{"formula": "(1 3 0)-oriented Ta₃GeN surface", "sg": "Cmcm, No. 63", "xc": "r2SCAN", "adsorption energy of whole NH3 in r2SCAN [eV]": -1.11}
{"formula": "Fe₃TmSi₂", "sg": "Pmmn, No. 59", "xc": "r2SCAN", "remark": "4f moments left out", "largest atomic moment [μB]": 2.83, "magnetisation [T]": 0.72, "size of the spin polarisation at Fermi level [%]": 1}
{"formula": "(0 1 -1)-oriented Ni₃CuO₆ surface", "sg": "P-1, No. 2", "xc": "r2SCAN", "work function [eV]": 6.5}
{"formula": "GaZr₂C", "sg": "P6₃/mmc, No. 194", "case": "interstitial O atom", "xc": "r2SCAN", "volume that one added O atom takes up [Å³]": 6.3, "change of the cell's net moment with one O atom added [μB]": 0.00}
{"formula": "Ca2CuO2Cl2", "sg": "I4/mmm", "xc": "r2SCAN+rVV10", "shear modulus [GPa]": 42, "Young's modulus [GPa]": 106}
{"formula": "(0 1 0)-oriented K₂TeS₃ surface", "sg": "P2₁/c, No. 14", "xc": "r2SCAN", "surface energy [J/m2]": 0.2}
{"formula": "ScMg₆LiO₈", "sg": "P4/mmm, No. 123", "xc": "DD-r2SCANH", "calculated band gap [eV]": 7.7}
{"formula": "(02-21)-oriented Cu₃Pt₂Lu surface", "sg": "R3m, No. 160", "xc": "r2SCAN+rVV10", "surface energy [J/m2]": 2.0}
{"formula": "AlCo₃Si₅", "sg": "Imm2, No. 44", "xc": "r2SCAN", "shear modulus [GPa]": 61, "Young's modulus [GPa]": 165}
{"formula": "MgB2C2", "sg": "Pnnm", "xc": "r2SCAN", "bulk modulus [GPa]": 147}
{"formula": "Zr₂S₃", "sg": "Fddd, No. 70", "lab value": "Zr2S3 (phase not stated): density = 4.29 g/cm³", "xc": "r2SCAN", "density [g/cm³]": 4.51, "energy above competing phases [meV/atom]": -8, "cohesive energy [eV/atom]": 5.91, "states at Fermi level [per eV per atom]": 0.46}
{"formula": "Nb3Cu2", "sg": "I4/mmm", "xc": "PBEsol", "density [g/cm³]": 8.81, "energy above competing phases [meV/atom]": 58, "states at Fermi level [per eV per atom]": 0.64}
{"formula": "SnAl₂O₄", "sg": "Ama2, No. 40", "xc": "HSEsol", "calculated band gap [eV]": 4.6}
{"formula": "rhombohedral BiAlO3", "sg": "R3c", "case": "interstitial O", "xc": "r2SCAN, against HSE06's band edges", "defect's donor level, below the conduction-band bottom [eV]": 3.19, "defect's acceptor level, above the valence-band top [eV]": 2.60, "defect's deepest level, from the nearer band edge [eV]": 1.54}
{"formula": "CaF2-type NiSi₂", "case": "compare: elements", "lab value": "volume = 13.17 Å³/atom (diffraction), formation enthalpy = -94.2 kJ/mol (298 K)", "xc": "RPBE", "volume in RPBE [Å³ per atom]": 13.71, "formation energy in RPBE [eV per atom]": -0.314}
{"formula": "Ta3CoAl2C", "sg": "Fd-3m", "case": "(111) surface", "xc": "r2SCAN", "adsorption energy of whole NH3 in r2SCAN [eV]": -1.33}
{"formula": "Sn₃Ca₂O₈", "sg": "C2/m, No. 12", "xc": "r2SCAN", "energy of formation [eV/atom]": -2.3}
{"formula": "AuRb₄S", "sg": "P4/nmm, No. 129", "xc": "r2SCAN+rVV10", "net moment [μB/atom]": 0.0}
{"formula": "MoAl₇Gd₈O₂₄", "sg": "P-1, No. 2", "xc": "r2SCAN", "shear modulus [GPa]": 107, "Young's modulus [GPa]": 274}
{"formula": "TiNi₂O₄", "sg": "P4₃22, No. 95", "xc": "r2SCAN", "volume [Å³/atom]": 10}
{"formula": "(10-10)-oriented BiPt₂Sb surface", "sg": "P-6m2, No. 187", "xc": "r2SCAN+rVV10", "surface energy [J/m2]": 0.8}
{"formula": "BaLa5Te8", "sg": "I-4", "xc": "PBEsol", "net moment [μB/atom]": 0.0}
{"formula": "Re2Al", "sg": "I4/mmm", "case": "(105) surface", "xc": "r2SCAN", "surface energy [J/m2]": 3.1}
{"formula": "Ga₁₆MgPb₇Te₁₆Se₁₆", "sg": "C2, No. 5", "xc": "HSEsol", "volume [Å³/atom]": 28}